With PET-OMat-S+D3(BJ) (machine-learned potential), we obtain for Zr2Sn3S6Se4 (P3m1) a cell volume per atom of 23 Å3/atom.
Calculations on BiAsSe (Pnma) with r2SCAN meta-GGA yield a cell volume per atom of 27 Å3/atom.
With PET-OMat-S (machine-learned potential), we obtain for infinite-layer nickelate GdNiO2 (at 4 GPa) a cell volume per atom of 12 Å3/atom.
Calculations on Ag12CuAu (Cmmm) (-1% uniaxial strain along [100]) with DFT (PBEsol) yield a cell volume per atom of 16 Å3/atom.
Calculations on Ag3Sn (P63/mmc) with revTPSS yield a cell volume per atom of 18 Å3/atom. Measurements on Ag3Sn (Pmmn) find a volume of 18.49 Å³/atom (diffraction).
Calculations on double perovskite Cs2NaSmCl6 (at 4 GPa) with r²SCAN-L yield a cell volume per atom of 27 Å3/atom.
With MEAM (force field), we obtain for PdAl2 (Fm-3m) a cell volume per atom of 16 Å3/atom.
Calculations on Ti6W5Al (Immm) (-1.5% uniaxial strain along [100]) with DFT (PBEsol) yield a cell volume per atom of 16 Å3/atom.
Calculations on AlGaS2Se (Cmc21) (+1.6% biaxial strain in the (010) plane) with r²SCAN+D3(BJ) yield a cell volume per atom of 21 Å3/atom.
With r2SCAN meta-GGA, we obtain for CuLuTe2 (R-3m) a cell volume per atom of 26 Å3/atom.
With HISS, we obtain for W2Pd3Pt3 (C222) a cell volume per atom of 15 Å3/atom.
With SOGGA11, we obtain for TaPd4 (I4/m) a cell volume per atom of 16 Å3/atom.
Calculations on MgIr2Ga2 (P4/mbm) (at 6 GPa) with optB88-vdW yield a cell volume per atom of 15 Å3/atom.
Calculations on Ti2Co3NiAl10 (Amm2) (-0.8% uniaxial strain along [010]) with MACE-MPA-0 (machine-learned potential) yield a cell volume per atom of 14 Å3/atom.
With r2SCAN meta-GGA, we obtain for Sn4Ge5Si5 (R3m) (+2% biaxial strain in the (0001) plane) a cell volume per atom of 26 Å3/atom.
Calculations on Ir7Al3 (C2/m) (+1% biaxial strain in the (010) plane) with PET-OMat-S (machine-learned potential) yield a cell volume per atom of 14 Å3/atom.
Calculations on K2LiTiCl6 (P-3m1) with r2SCAN meta-GGA yield a cell volume per atom of 25 Å3/atom.
Calculations on Sb2Se2S (R3m) with vdW-DF-cx yield a cell volume per atom of 26 Å3/atom.
Calculations on Sc3TiPd4 (I4/mmm) with r2SCAN meta-GGA yield a cell volume per atom of 17 Å3/atom.
Calculations on Hf3Si2GeN8 (Cm) (at 10 GPa) with HSE06 hybrid DFT yield a cell volume per atom of 10 Å3/atom.
With EAM (force field), we obtain for B19 TiAu (+1.5% uniaxial strain along [010]) a cell volume per atom of 18 Å3/atom. When unstrained TiAu (Pm-3m) is measured, the volume is 17.23 Å³/atom (diffraction).
Calculations on CaLaGa4 (F-43m) with r2SCAN meta-GGA yield a cell volume per atom of 21 Å3/atom.
Calculations on Ba3Au2Zn2P4 (P-3m1) with DFT (PBEsol) yield a cell volume per atom of 24 Å3/atom.
With Stillinger-Weber (force field), we obtain for Cd4HgTe2Se3 (Cm) (-1.5% biaxial strain in the (100) plane) a cell volume per atom of 30 Å3/atom.